Simulation summary

Compound	Space group	Case	Functional	Remark	Result	expt.
Ru2CoPt4Cu	P4/mmm	-1.5% biaxial strain in the (001) plane, other dimensions held	r²SCAN-L	-	net magnetic moment 0.5 μB/atom	-
Pb2Hg2STe3	P3m1	-	HSE	-	formation energy -0.2 eV/atom	-
CdI2-type VTe2	-	+3% isotropic strain within the (0001) plane	rev-vdW-DF2	-	energy relative to the unstrained cell 6.445 meV/atom; mean in-plane stress, positive in tension 1.399 GPa	-
TiHfCa3O7	I4mm	-	r²SCAN	-	lattice constant a 3.972 Å; lattice constant c 19.76 Å; density 4.885 g/cm³; mean distance to the nearest neighbour 2.071 Å; shortest distance from Ca to its first shell of neighbours 2.203 Å; longest distance from Ca to its first shell of neighbours 2.919 Å	-
TaTi3C3	Cmcm	-1.6% isotropic strain within the (010) plane	r²SCAN	-	density of states within about 0.4 eV of the Fermi level 0.326 states/eV per atom; energy relative to the unstrained cell 9.674 meV/atom; mean in-plane stress, positive in tension -8.693 GPa	-
SnFe2Zr	Fm-3m	-	r²SCAN	-	bulk modulus 187 GPa	-
CuAsS	Pbcn	-	GGA-PBEsol	-	formation energy -0.2 eV/atom	CuAsS (Pnma): formation enthalpy -64.3 kJ/mol, or -0.222 eV per atom (at 298 K, by electromotive force measurements)
HfV3In2C2	P3m1	-	GAM	doubtful: it includes the strain energy of another functional's geometry	formation energy -0.1 eV/atom	-